We ran HSE06@PBE on Mo₄S₇Se (Cm) (under uniaxial strain of +1% in the [010] direction) and found that its calculated min. direct gap is 1.897 eV.
We ran PBE+D3(BJ) on Se₅O (C2) and found that its calculated min. direct gap is 1.153 eV.
When Ti₃SiO₈ (C2/m) is calculated with GW (G₀W₀@PBE), the calculated min. direct gap is 2.819 eV.
When stannite Cu2CdGeSe4 (I-42m) (+1.5% biaxial strain in the (110) plane) is calculated with r2SCAN+D3(BJ) (remark: doubtful: the gap is so narrow that the bands may be crossed or inverted), the calculated min. direct gap is 0.034 eV. In the lab, unstrained Cu2CdGeSe4 (α, stannite type, I-42m) shows a band gap of 1.29 eV.
We ran HSE06 on Al₂InAs₂Sb (Imm2) (under uniaxial strain of +0.8% in the [010] direction) and found that its calculated min. direct gap is 1.373 eV.
When LuGaAl2S6 (R3) is calculated with PBE+SOC, the calculated min. direct gap is 1.785 eV.
We ran PBE0 on Al₃As₂Sb (I4̄m2) and found that its calculated min. direct gap is 2.560 eV.
When cubic TiSrO₃ (Pm3̄m) (under uniaxial strain of -2% in the [001] direction) is calculated with TPSS, the calculated min. direct gap is 2.434 eV. As measured, unstrained TiSrO3 (cubic perovskite, Pm-3m) has a smallest direct gap of 3.75 eV (Γ-Γ).
When PbCdSSe (R3m) (at the lattice parameters of CdHgSSe) is calculated with HSE06, the calculated min. direct gap is 2.173 eV.
We ran HSE06@PBE on In₂GeSnO₇ (Cm) and found that its calculated min. direct gap is 3.442 eV.
We ran HSE06@PBE on a two-dimensional structure of ZrSSe and found that its calculated min. direct gap is 2.315 eV.
When Zn₂MgS₂Se (P3m1) is calculated with HSE06@PBE, the calculated min. direct gap is 2.868 eV.
When Hf₂MgO₅ (Cmcm) is calculated with SCAN, the calculated min. direct gap is 5.406 eV.
When Al₂InScN₄ (P3m1) (biaxial ε∥ = -3%, (101̄0) plane) is calculated with PBE, the calculated min. direct gap is 1.574 eV.
When Tl2Al2SSe3 (P3m1) is calculated with SCAN, the calculated min. direct gap is 1.027 eV.
We ran PBE on LaF3 (Pnma) and found that its calculated min. direct gap is 6.238 eV. In the lab, LaF3 (P-3c1) shows a band gap of 9.7 eV.
When Li₂BaS₂ (P3̄m1) is calculated with r2SCAN+D3(BJ), the calculated min. direct gap is 3.401 eV.
When B1 CsBr is calculated with LDA, the calculated min. direct gap is 4.370 eV. Experimentally, CsBr (CsCl type, Pm-3m) has a band gap of 7.3 eV (mostly low-temperature values).
When Ti₃PbSr₂O₉ (P4/mmm) (biaxial ε∥ = +1%, (001) plane) is calculated with HSE06, the calculated min. direct gap is 3.444 eV.
When rock-salt RbBr (Fm-3m) (+1.5% biaxial strain in the (110) plane) is calculated with r2SCAN, the calculated min. direct gap is 4.595 eV. Experiment gives unstrained RbBr (NaCl structure, Fm-3m) a band gap of 7.2 eV.
When SnTiSr₂O₆ (Fm3̄m) is calculated with PBE, the calculated min. direct gap is 3.230 eV.
We ran PBEsol on Ge₂SiN₄ (I4̄2d) (under uniaxial strain of -3% in the [100] direction) and found that its calculated min. direct gap is 2.539 eV.
We ran WC on fluorite HfO₂ and found that its calculated min. direct gap is 3.614 eV. Measurements on HfO2 (monoclinic, P21/c) find a smallest direct gap of 5.61 eV (powder, 300 K, diffuse reflectance).
We ran GW (G₀W₀@PBE) on Bi₂Te₃ (R3̄m) and found that its calculated min. direct gap is 0.477 eV. Experimentally, Bi2Te3 (R-3m) has a smallest direct gap of 0.18 eV.
When a two-dimensional structure of YI₃ (at the lattice parameters of SbI₃) is calculated with PW91, the calculated min. direct gap is 3.025 eV.
We ran HSEsol on CdCa₂H₆ (I4/mmm) (at the lattice parameters of Ca₂HgH₆) and found that its calculated min. direct gap is 1.885 eV.
When Ge3N4 (P31c) is calculated with HSE06@PBE, the calculated min. direct gap is 3.763 eV.
When ZnCdMg₆O₈ (P4/mmm) (biaxial ε∥ = -0.75%, (001) plane) is calculated with HSE06@PBE, the calculated min. direct gap is 4.518 eV.
When hexagonal BN (at a pressure of 1 GPa) is calculated with LDA (VWN), the calculated min. direct gap is 3.292 eV. Experiment gives BN (hexagonal (h-BN), P63/mmc) a smallest direct gap of 6.4 eV (film, 300 K, photocurrent spectroscopy).
When Al₂Ga₆TeSe₇ (P3m1) is calculated with r2SCAN+D3(BJ), the calculated min. direct gap is 1.049 eV.
When ZnCdO₂ (Pmc2₁) is calculated with PW91, the calculated min. direct gap is 0.173 eV.
We ran GW (G₀W₀@PBE) on SnSi₃O₈ (C2/m) (biaxial ε∥ = +1%, (100) plane) and found that its calculated min. direct gap is 5.619 eV.